Computed values

Within PBEsol, rhenium trioxide (#182) is found to have an enthalpy of formation of -1.63 eV/atom. As measured, ReO3 (Pm-3m) has a formation enthalpy of -588.6 kJ/mol (Knudsen effusion with mass spectrometry).
Li2Mn3GaO8 (R-3m) was studied in r²SCAN, where its volume per atom equals 9.6 A^3/atom.
Within LDA, Mn1 O4 Sn1 (#65) is found to have a theoretical band gap E$_{g}$ of 0.00 eV.
A free-standing 2D crystal of Se4 Sn1 V1 was studied in PBEsol, where its vacuum work function equals 5.42 eV.
Br6 Cd1 Rb2 Sn1 (#123) was studied in PBE, where its DOS within ~0.2 eV of E$_{F}$ equals 0.009 states/eV per atom.
HfSn3S3Se5 (Pm) (-2.25% biaxial strain in the (001) plane) was studied in PBE+D3(BJ), where its distance from selenium to the furthest atom in its first coordination sphere equals 2.722 Å and its ε$_{zz}$ (z normal to the (001) plane) equals 1.942 %.
Within r²SCAN, Co7 Ge6 Hf4 (#229) is found to have an enthalpy of formation of -0.51 eV/atom.
Within LDA, a free-standing 2D crystal of P1 S4 V1 is found to have an enthalpy of formation of -0.60 eV/atom.
Within PBE, AlGaP2 (R3m) is found to have a ΔE relative to the P$\bar{4}$m2 configuration of -0.679 meV atom⁻¹.
α-quartz silicon dioxide (#152) (-2% uniaxial strain along [0001]) was studied in PBEsol (remark: without LO-TO splitting), where its maximum zone-center phonon frequency (no LO-TO splitting) equals 1136 1/cm. Measurements on unstrained SiO2 (P3221) find a highest zone-centre phonon of 1157 cm⁻¹ (1.5 K, infrared reflectivity fit).
Within SevenNet-l3i5 (machine-learned potential), GeZrO4 (P-4m2) is found to have an enthalpy of formation of -2.22 eV/atom.
Within PBEsol, sodium metasilicate (#36) is found to have an electron effective mass m* of 0.46 mₑ.
Within PBEsol, Hf1 Nb1 O8 Ti2 (#35) (+3% shear strain between [100] and [001]) (remark: doubtful) is found to have a DOS within ~0.4 eV of E$_{F}$ of 0.346 states/eV per atom and a DOS spin polarization near E$_{F}$ of 37.94 %.
ordered MgSi$_{0.5}$Ge$_{0.5}$O$_{3}$ (#8) (+2.25% shear strain between [010] and [100]) was studied in PBEsol, where its E$_{strain}$ equals 0.323 meV atom⁻¹ and its shear stress equals 0.485 GPa.
Within PBEsol, TiV2NbO8 (Pmmm) (at 5 GPa) is found to have a length of lattice vector a of 2.911 Å, a cell length b of 6.464 Å, a cell parameter along the c axis of 6.516 Å, a volumetric mass density of 5.020 g/cm^3, an average nearest-neighbor distance of 1.941 Å and a minimum first-shell distance around V of 1.936 Å.
PtNiRu2 (C2/m) was studied in PBEsol, where its enthalpy of formation equals 0.10 eV/atom.
Within RPBE, cobalt(II) selenide (#63) (-1% biaxial strain in the (001) plane) is found to have a net magnetic moment μ of 0.00 μB per atom.
O8 Sc1 Si2 Ta1 (#119) (-1% uniaxial strain along [001]) was studied in PBE, where its mean ε$_{trans}$ equals 0.302 %.
BaPd2PAs (P4mm) was studied in PBEsol, where its enthalpy of formation equals -0.80 eV/atom.
Within GFN1-xTB (tight binding), ordered Sn$_{0.125}$Ge$_{0.875}$ (#160) (+3% biaxial strain in the (0001) plane) is found to have a theoretical band gap E$_{g}$ of 0.00 eV. In the lab, Sn0.125Ge0.875 (alloy, Fd-3m) shows a band gap of 0.49 eV (film, 4 K, photoluminescence peak).
hexagonal-diamond Ge (P63/mmc) (-2.4% biaxial strain in the (10-10) plane) was studied in GFN1-xTB (tight binding), where its volume per atom equals 23.7 A^3/atom. As measured, unstrained Ge (Fd-3m) has a volume of 22.63 Å³/atom (diffraction).
titanium oxydifluoride (#123) (at 6 GPa) was studied in PBE (remark: doubtful), where its electron effective mass m* equals 1.40 mₑ.
Within r²SCAN, Mo2 W1 (#164) (+0.5% biaxial strain in the (0001) plane) is found to have a length of lattice vector a of 4.494 Å, a cell parameter along the c axis of 2.726 Å, a volumetric mass density of 13.09 g/cm^3, an average nearest-neighbor distance of 2.726 Å, a minimum first-shell distance around W of 2.726 Å and a distance from tungsten to the furthest atom in its first coordination sphere of 2.751 Å.
Within RPBE, C1 Ga1 Mg3 (#221) is found to have an enthalpy of formation of 0.11 eV/atom.
O9 Pb3 Ti2 Zr1 (#99) (+3% biaxial strain in the (001) plane, other dimensions held) was studied in PBEsol, where its average nearest-neighbor distance equals 2.062 Å, its minimum first-shell distance around Pb equals 2.498 Å and its distance from lead to the furthest atom in its first coordination sphere equals 2.927 Å.
ordered In$_{0.5}$Al$_{0.5}$Sb (#160) (+0.75% biaxial strain in the (0001) plane) was studied in PBE, where its theoretical band gap E$_{g}$ equals 0.42 eV.
Within GFN1-xTB (tight binding), rock salt silver(I) chloride (#225) (-0.75% uniaxial strain along [110]) is found to have an E$_{strain}$ of 0.032 meV atom⁻¹ and a uniaxial normal stress (compression negative) of -0.079 GPa.
Within PBEsol, cubic lead zirconium oxide is found to have a volume per atom of 14.2 A^3/atom. Measurements on PbZrO3 (Pbam) find a volume of 14.25 Å³/atom (300 K, diffraction).
B2 Fe2 Ga1 (#65) was studied in r²SCAN, where its DOS within ~0.2 eV of E$_{F}$ equals 0.196 states/eV per atom, its DOS spin polarization near E$_{F}$ equals 12.81 % and its maximum atom-resolved spin moment equals 1.638 μ_B.
Within r²SCAN, MoFe2Al (I4/mmm) (-4.5% biaxial strain in the (001) plane) (remark: doubtful) is found to have a DOS within ~0.4 eV of E$_{F}$ of 0.575 states/eV per atom.
P2 Te1 (#129) was studied in LDA, where its DOS within ~0.2 eV of E$_{F}$ equals 0.373 states/eV per atom.
Within EAM (force field), ordered W$_{0.5}$Mo$_{0.5}$ (#67) (+2% biaxial strain in the (010) plane, other dimensions held) (remark: without LO-TO splitting) is found to have a maximum zone-center phonon frequency (no LO-TO splitting) of 249 1/cm.